Computed values

At the MACE-MPA-0 (machine-learned potential) level, orthorhombic calcium chloride (#58) (biaxially strained by -2% in the (100) plane) shows a V/N of 28.8 Å³ per atom. When unstrained CaCl2 (Pnnm) is measured, the volume is 28.09 Å³/atom (diffraction).
According to r2SCAN meta-GGA, GaAlP2 (#156) (ε_[0001] = -0.5%, uniaxial) has a V/N of 20.4 Å³ per atom.
According to GFN1-xTB (tight binding), 4H-silicon carbide (under 7.5 GPa pressure) has a V/N of 10.9 Å³ per atom. As measured, SiC (R3m) at ambient pressure has a volume of 10.36 Å³/atom (diffraction).
At the r2SCAN meta-GGA level, SnGe (F-43m) shows a V/N of 28.7 Å³ per atom.
At the GFN1-xTB (tight binding) level, PdNi3Si4 (#6) (remark: doubtful: it relaxed to a cell whose proportions differ from the given one's by over 8%) shows a V/N of 14.4 Å³ per atom.
At the DFT (PBEsol) level, ZrS2 (zirconium disulfide) (#14) (biaxially strained by -1.6% in the (010) plane) shows a V/N of 19.4 Å³ per atom.
According to MEAM (force field), C36 TiCo2 (#194) (ε_[0001] = -2%, uniaxial) has a V/N of 12.0 Å³ per atom. Experiment gives unstrained TiCo2 (Fd-3m) a volume of 12.55 Å³/atom (diffraction).
At the PET-OMAD-S (machine-learned potential) level, zinc-blende silver iodide (biaxially strained by +1.5% in the (001) plane) shows a V/N of 33.9 Å³ per atom. In the lab, unstrained AgI (F-43m) shows a volume of 34.31 Å³/atom (diffraction).
At the MACE-MPA-0 (machine-learned potential) level, NiTi2 (Fm-3m) shows a V/N of 16.2 Å³ per atom. In the lab, NiTi2 (Fd-3m) shows a volume of 14.94 Å³/atom (diffraction).
According to PET-OMAD-S (machine-learned potential), InGaAs2 (#5) (chemically ordered, C2) has a V/N of 25.4 Å³ per atom.
According to DFT (PBE), HgZn2PSb (#99) has a V/N of 25.3 Å³ per atom.
According to DFT (PBE), Ca2HfZrS6 (#146) has a V/N of 23.9 Å³ per atom.